Simulation summary

| crystal | symmetry | system | theory | remark | result | lab value |
|---|---|---|---|---|---|---|
| Al3PAs2 | P3m1, trigonal | at 1.5 GPa | RS-DDH | - | calculated band gap 2.00 eV | - |
| PtS2O8 | C2/m, monoclinic | - | optB88-vdW | doubtful: it includes the strain energy of another functional's geometry | energy of formation -1.07 eV/atom | - |
| zinc-blende Si0.5Ge0.5 | F-43m, cubic | +1.5% biaxial strain in the (111) plane, other dimensions held | HSE | - | calculated band gap 1.09 eV | Si0.5Ge0.5 (alloy, amorphous): optical gap = 1.43 eV (film, hydrogenated a-Si,Ge:H, about 50 at.% Ge, magnetron sputtered, Tauc plot) |
| ordered Hf0.5Ti0.5PtW | Imm2, orthorhombic | - | r²SCAN | - | calculated band gap 0.00 eV | - |
| FrScTe2 | P6_3/mmc, hexagonal | - | PET-MAD-S 1.6 (machine-learned potential) | - | volume 36.8 Å³/atom | - |
| LiCaBO3 | P-1 | - | r²SCAN | - | density 2.647 g/cm³; mean distance to the nearest neighbour 1.612 Å; lattice constant a 5.003 Å; lattice constant b 5.199 Å; lattice constant c 6.265 Å; mean distance from the Ca site to its 5 nearest neighbours 2.365 Å | - |
| Li3LaSb2 | P-3m1 | - | DFT-LDA | without LO-TO splitting | top optical phonon 388 cm-1 | - |
| Mg2Sc2N2SO | I4/mmm, tetragonal | - | DFT-LDA | - | hole mass (harmonic mean over directions) 0.321 m_e | - |
| Cu2SiSe3 | Cmc2_1, orthorhombic | - | GGA-PBEsol | - | mean electron mass 0.08 m_e | - |
| Pd2PtSn | P4/mmm, tetragonal | -4.5% biaxial strain in the (001) plane | r²SCAN | - | volume 15.5 Å³/atom | - |
| MgZn2Se3 | P6_3mc, hexagonal | - | HSE | - | calculated band gap 2.68 eV | - |
| Co3PtN | Pm-3m, cubic | +2% biaxial strain in the (001) plane, other dimensions held | GGA-PBEsol | - | density of states within about 0.2 eV of the Fermi level 1.048 states/eV per atom; spin polarisation near the Fermi level -69.87 %; largest spin moment on one atom 1.550 μB; energy relative to the unstrained cell 15.58 meV/atom; mean in-plane stress, positive in tension 11.07 GPa | - |
| WOF3 | Cmcm, orthorhombic | - | rVV10 | - | energy of formation -2.60 eV/atom | - |
| AlRh6Si4 | P-6m2 | - | PET-MAD-S 1.6 (machine-learned potential) | - | bulk modulus 203 GPa | - |
| SrAg3AlGa | P6_3/mmc, hexagonal | - | r²SCAN+SOC | - | energy of formation -0.23 eV/atom | - |
| NiCu2Ag2 | Cm | - | PET-OMat-S (machine-learned potential) | - | energy of formation 0.14 eV/atom | - |
| La2PtPdP2 | P-6m2 | +2% biaxial strain in the (0001) plane | r²SCAN | without LO-TO splitting | top optical phonon 244 cm-1 | - |
| LaInOSe2 | Aem2, orthorhombic | - | PBE0 | - | calculated band gap 2.67 eV | - |
| BeCdPo2 | Pmn2_1, orthorhombic | - | r²SCAN | - | energy of formation -0.21 eV/atom | - |
| ordered SrSe0.25Te0.75 | Cmmm, orthorhombic | on the lattice of Ba4SeTe3 | r²SCAN | - | lowest optical phonon at the zone centre (negative if imaginary) 48.22 cm⁻¹ | - |
| CuGa3As2Se2 | P-4m2, tetragonal | - | MS2 | - | calculated smallest direct gap 0.175 eV | - |
| AgGa3As2Te2 | P-4m2, tetragonal | - | r²SCAN | doubtful: the gap is so narrow that the bands may be inverted | mean electron mass 0.04 m_e | - |
| TiS2 | P4_2/mnm, tetragonal | at 2 GPa | PET-MAD-S 1.6 (machine-learned potential) | - | volume 19.0 Å³/atom | TiS2 (C2/m) at ambient pressure: volume = 39.12 Å³/atom (diffraction) |
| LaZn4Si3 | P4/mmm, tetragonal | - | PET-OMat-S (machine-learned potential) | - | elastic constant C44 55.66 GPa; Poisson's ratio (Hill average) 0.293; longitudinal speed of sound in a polycrystal 4.828 km/s; transverse speed of sound in a polycrystal 2.614 km/s; elastic Debye temperature 329.6 K | - |